First-principles data

chalcopyrite AgAlS2 by r²SCAN → density 3.89 g/cm³, energy above competing phases -79 meV/atom, cohesive energy 4.01 eV/atom [experimental value: density = 3.94 g/cm³ (chalcopyrite)]
NiGaGe (space group F-43m), (1 0 0) face, spin polarization neglected by r²SCAN → surface energy 1.5 J/m²
KCu4S3 (space group P4/mmm) by r²SCAN → volume 17 Å³ per atom
CaFe4P2 (space group P42/mnm) by r²SCAN → density 5.49 g/cm³, energy above competing phases 55 meV/atom, cohesive energy 4.42 eV/atom, states at Fermi level 0.44 per eV per atom
TaMo2Ga2B4 (space group P42/mmc) by r²SCAN → formation energy -0.5 eV per atom
AuInSe2 (space group R-3m) by HSE06 → calculated least direct gap 1.01 eV, calculated band gap with spin-orbit coupling 0.74 eV
TiTa3S6 (space group P6322) by r2SCAN+rVV10 → calculated band gap 0.0 eV
Ba4SrAu2O8 (space group I4/mmm) by the study of doping limits (r2SCAN, against HSE06's band edges) → n-type doping limit below the conduction-band bottom 1.53 eV, p-type doping limit above the valence-band top 0.54 eV
Mg2Al7 (space group P-31m) by r²SCAN → formation energy 0.0 eV per atom
(CO2)(TeF6) (space group P-1), (001) surface by r2SCAN+rVV10 → surface energy 0.1 J/m²
KAsTe (space group R-3m) by r²SCAN → volume 38 Å³ per atom
KNi2Si2 (space group I4/mmm) by r²SCAN → density 3.74 g/cm³, cohesive energy 4.07 eV/atom, states at Fermi level 0.457 per eV per atom
L12 MnNi3 by r²SCAN → volume 11 Å³ per atom [experimental value: volume = 11.60 Å³/atom (diffraction)]
Ga2SiTe (space group I-42d) by r2SCAN+rVV10 → volume 25 Å³ per atom
Sc2Hf3C2N3 (space group I4/mmm) by r²SCAN → density 9.65 g/cm³, energy above competing phases 36 meV/atom, cohesive energy 7.38 eV/atom, states at Fermi level 0.13 per eV per atom
K7Hg4TlTe4 (space group P-43m) by r2SCAN+rVV10 → shear modulus 9 GPa, Young's modulus 24 GPa
Rb2TeO3 (space group P21/c) by r2SCAN+rVV10 → mean electron effective mass 2.24 electron masses
AuGaTe2 (space group Pmc21) by HSE06 → volume 30 Å³ per atom
Ba31TmO31N (space group C2/m) by r2SCAN0 → formation energy -2.7 eV per atom
WO3 (space group P2/c) by r2SCAN+U → formation energy -2.2 eV per atom [experimental value: WO3 (P21/c): formation enthalpy = -841 kJ/mol, or -2.179 eV/atom (298 K)]
Rb2SnO3 (space group Cmcm), (111) surface by r²SCAN → surface energy 0.6 J/m²
LiGeSeS (space group P1) by r2SCAN+D4 → density 3.56 g/cm³, energy above competing phases 22 meV/atom
HfOI2 (space group Immm) by r²SCAN → net magnetic moment 0.0 μB per atom
AlTi4Ge2AsO16 (space group Pmma) by r²SCAN → bulk modulus 229 GPa
Li3NbS4 (space group I41/amd), (1 1 0) face by r2SCAN+rVV10 → surface energy 0.4 J/m²
CdSiP2 (space group Pna21), (1 1 0) face by r2SCAN+rVV10 (remark: may be polar) → surface energy 0.9 J/m²
Tc23Ni6Pd15 (space group Pm), neutral nickel vacancy, Ni-rich chemical potentials by r²SCAN → formation energy 2.7 eV
ScCo3B2 (space group P6/mmm) by r²SCAN → formation energy -0.5 eV per atom
Ba3Ru2O6(O2)3 (space group C2/m), (0 0 1) face by r²SCAN (remark: perhaps lowered by a distortion) → surface energy 0.2 J/m²
Ca6HfO8 (space group Fmmm) by HSE06 → volume 14 Å³ per atom
KInS2 (space group I4/mcm) by HSE06+D3 → net magnetic moment 0.0 μB per atom
Zn2TaN3 (space group Cmc21) by HSE06 → calculated least direct gap 3.67 eV, calculated band gap with spin-orbit coupling 3.58 eV, density 7.71 g/cm³, energy above competing phases -66 meV/atom [experimental value: Zn2TaN3 (alloy, P63mc): band gap = 2.4 eV (film, UV-Vis absorption)]